Pb8C7Ge (space group P3m1); DFT (LDA); near-Fermi-level density of states (DOS, window half-width ≈ 0.4 eV): 0.199 states/eV per atom
In3GaN4 (space group Pm), +2% biaxial strain in the (010) plane; DFT-PBEsol; maximum first-shell bond length around nitrogen: 2.208 angstrom; (010) out-of-plane strain: -1.564 %
WTe2 (tungsten(IV) telluride), sheet; DFT-PBEsol; average two-dimensional elastic modulus E2D: 90.94 N/m
K2CuFeH6 (space group P4/mmm); AM05; volume: 10.9 Å3/atom
ZrTiSe2Te2, sheet, +3% biaxial strain in its plane; DFT-PBE (remark: doubtful); total energy per atom referenced to zero strain: 15.13 meV/atom
Co2NiAg (space group P3m1), -1% uniaxial strain along [0001]; DFT-PBEsol; magnetic moment per atom: 0.95 Bohr magnetons per atom
C3Si5 (space group R3m); DFT-PBE; E_f: 0.21 eV/atom
MgZnO2 (space group Pmc21), +3% uniaxial strain along [100]; GW (G0W0 from PBEsol); calculated minimum direct band gap: 3.837 eV [measured: MgZnO2 (alloy, P63mc): band gap 4.5 eV (film)]
MnFeCo2Ni4 (space group Pmm2), +2.25% biaxial strain in the (001) plane; MACE-MPA-0 (machine-learned potential); volume: 11.5 Å3/atom
Mo4SSeTe6 (space group Pm); r²SCAN+D3(BJ); E_f: -0.42 eV/atom
CdZn2O3 (space group P3m1); HSE06@PBE; calculated electronic band gap: 1.44 eV
tetragonal perovskite barium titanium oxide, +0.8% uniaxial strain along [001]; SevenNet-l3i5 (machine-learned potential); total energy per atom referenced to zero strain: 0.159 meV/atom; tension-positive uniaxial stress: 0.462 GPa
SI2 (space group P42/mnm), on the lattice of SeI2; DFT (LDA); bulk modulus B: 8 GPa
orthorhombic dicadmium stannate; DFT-PBE; calculated electronic band gap: 0.45 eV
alpha-WSnO4; DFT-r2SCAN; lattice parameter along the a axis: 5.615 angstrom; unit-cell edge length b: 11.76 angstrom; unit cell dimension c: 5.013 angstrom; density: 7.353 g/cm³; mean nearest-neighbour (NN) spacing: 1.903 angstrom; minimum first-shell coordination distance d_min of Sn: 2.182 angstrom [measured: a = 5.627, b = 11.649, c = 4.997 Å (diffraction, on the paper's own axes)]
cubic Cs3Sb (space group Fm-3m), -2% uniaxial strain along [110]; DFT-PBE; total energy per atom referenced to zero strain: 0.656 meV/atom; tension-positive uniaxial stress: -0.195 GPa
InB2N2P (space group P3m1); DFT-PBE (remark: doubtful: it includes the strain energy of another functional's geometry); E_f: 0.09 eV/atom
AlB2-type zirconium boride (space group P6/mmm); SCAN; E_f: -1.05 eV/atom [measured: formation enthalpy -322.6 kJ/mol, or -1.115 eV/atom (single crystal, 298.15 K, recommended value)]
Ge2SbAsTe5 (space group P3m1); DFT-HSE06 (remark: doubtful: the step to a band edge, which was taken from another method's bands, may not hold here); calculated minimum direct band gap: 0.422 eV
Sn2S3Se (space group P3m1); optB88-vdW; volume: 24.6 Å3/atom
LiAgZn2 (space group Fm-3m); DFT-PBE; calculated electronic band gap: 0.00 eV
Ge3Si3N8 (space group Imm2); PBE0@PBE; calculated electronic band gap: 4.07 eV
BaMg2Pb2 (space group P4/nmm), +1.5% biaxial strain in the (001) plane; PET-OMat-S (machine-learned potential); volume: 31.9 Å3/atom [measured: unstrained BaMg2Pb2 (P4/nmm): volume 30.27 Å³/atom (diffraction)]
AlBNP (space group P-6m2), +1% uniaxial strain along [11-20]; PET-OMat-S+D3(BJ) (machine-learned potential); total energy per atom referenced to zero strain: 1.552 meV/atom; tension-positive uniaxial stress: 3.571 GPa
CdInGaSe4 (space group I-4); DFT-PBEsol; harmonic average of the effective mass of holes over crystal directions: 0.240 m0
Na5Cl4Br (space group R-3m), +1.2% biaxial strain in the (0001) plane; DFT (LDA); conduction-band effective mass: 0.36 m0
CdMnO2 (space group R-3m), +2.4% biaxial strain in the (0001) plane, other dimensions held; DFT-r2SCAN; max. atomic spin moment ms: 4.529 μ_B
CaH12O6Br2 (space group P321), -1% uniaxial strain along [0001]; vdW-DF-cx; calculated electronic band gap: 4.32 eV
KGaHg2 (space group F-43m), on the lattice of KIn2Ga; DFT-PBEsol; near-Fermi-level density of states (DOS, window half-width ≈ 0.2 eV): 0.435 states/eV per atom; ⟨vF⟩: 8.678 10⁵ m/s; elastic stiffness constant C11: 26.35 GPa; elastic stiffness constant C12: 22.56 GPa; elastic stiffness constant C44: -9.95 GPa
Na4AgInH8 (space group Cmmm); DFT-PBE; volume: 15.2 Å3/atom
HgZn3S4 (space group P3m1); Stillinger-Weber (force field); bulk modulus B: 83 GPa
Sc3Al5N8 (space group Pm); DFT-r2SCAN; calculated electronic band gap: 3.80 eV